First-principles data

PbF2 (space group #225)
functional: PBEsol
lattice constant a: 5.891 Å
density: 7.965 g/cm³
mean distance to the nearest neighbour: 2.551 Å
shortest distance from F to its first shell of neighbours: 2.551 Å
longest distance from F to its first shell of neighbours: 2.551 Å
experiment: a = 5.954 Å (fluorite or antifluorite type), density = 7.79 g/cm³ (fluorite, 300 K, X-ray density)

ordered SnPtS3.5Se0.5 (space group #8), -3% [100] uniaxial strain
functional: r2SCAN+D3(BJ)
lattice constant a: 12.78 Å
lattice constant b: 3.627 Å
lattice constant c: 12.46 Å
density: 6.010 g/cm³
mean distance to the nearest neighbour: 2.453 Å
shortest distance from Pt to its first shell of neighbours: 2.381 Å

MoHfN2 (space group #156)
functional: r2SCAN
lattice constant a: 2.974 Å
lattice constant c: 17.13 Å
density: 11.49 g/cm³
mean distance to the nearest neighbour: 2.224 Å

IrRu4W (space group #38), -1.2% [100] uniaxial strain
functional: PBEsol
lattice constant a: 4.258 Å
lattice constant b: 2.734 Å
lattice constant c: 14.17 Å
density: 15.71 g/cm³
mean distance to the nearest neighbour: 2.641 Å
shortest distance from W to its first shell of neighbours: 2.633 Å

matlockite (PbFCl) (space group P4/nmm)
functional: r2SCAN
lattice constant a: 4.107 Å
lattice constant c: 7.251 Å
density: 7.106 g/cm³
mean distance to the nearest neighbour: 2.719 Å
experiment: a = 4.106, c = 7.23 Å (matlockite, 299 K, X-ray diffraction), density = 7.1 g/cm³ (matlockite)

CuPbSrO3 (space group #44), external pressure of 2.5 GPa
functional: PBEsol
lattice constant a: 3.473 Å
lattice constant b: 3.910 Å
lattice constant c: 12.57 Å
density: 7.906 g/cm³
mean distance to the nearest neighbour: 2.118 Å
shortest distance from Sr to its first shell of neighbours: 2.485 Å

MnCoNi4Al4 (space group P4mm), +2% biaxial strain in the (001) plane
functional: PBE
lattice constant a: 2.956 Å
lattice constant c: 14.03 Å
density: 6.188 g/cm³
mean distance to the nearest neighbour: 2.506 Å
shortest distance from Mn to its first shell of neighbours: 2.496 Å
longest distance from Mn to its first shell of neighbours: 2.956 Å

ordered Ge0.5Sn0.5N (space group #166), external pressure of 2.5 GPa
functional: r2SCAN
lattice constant a: 3.275 Å
lattice constant c: 16.46 Å
density: 7.145 g/cm³
mean distance to the nearest neighbour: 2.287 Å
shortest distance from N to its first shell of neighbours: 2.233 Å
longest distance from N to its first shell of neighbours: 2.449 Å

Sc3RuIr2P3 (space group Amm2), +2% biaxial strain in the (010) plane
functional: PBEsol
lattice constant a: 3.871 Å
lattice constant b: 10.85 Å
lattice constant c: 6.482 Å
density: 8.702 g/cm³
mean distance to the nearest neighbour: 2.509 Å
shortest distance from P to its first shell of neighbours: 2.422 Å

NbWGeSi3 (space group Cm), at 2 GPa
functional: r2SCAN
lattice constant a: 8.661 Å
lattice constant b: 3.259 Å
lattice constant c: 6.531 Å
density: 8.421 g/cm³
mean distance to the nearest neighbour: 2.632 Å
shortest distance from Nb to its first shell of neighbours: 2.666 Å

rhombohedral perovskite AlBiO3, external pressure of 10 GPa
functional: PBEsol
lattice constant a: 5.287 Å
lattice constant c: 12.92 Å
density: 9.049 g/cm³
mean distance to the nearest neighbour: 1.964 Å
shortest distance from Al to its first shell of neighbours: 1.862 Å
longest distance from Al to its first shell of neighbours: 1.916 Å
experiment: AlBiO3 (R3c) at ambient pressure: a = 5.375, c = 13.391 Å (powder); AlBiO3 (perovskite, R3c) at ambient pressure: density = 8.201 g/cm³ (from unit-cell volume)

ordered Sc0.6In0.2Ga0.2N (space group #8), under biaxial strain of -1.2% in the (001) plane
functional: PBEsol
lattice constant a: 10.36 Å
lattice constant b: 3.123 Å
lattice constant c: 7.710 Å
density: 5.879 g/cm³
mean distance to the nearest neighbour: 2.172 Å
shortest distance from Sc to its first shell of neighbours: 2.155 Å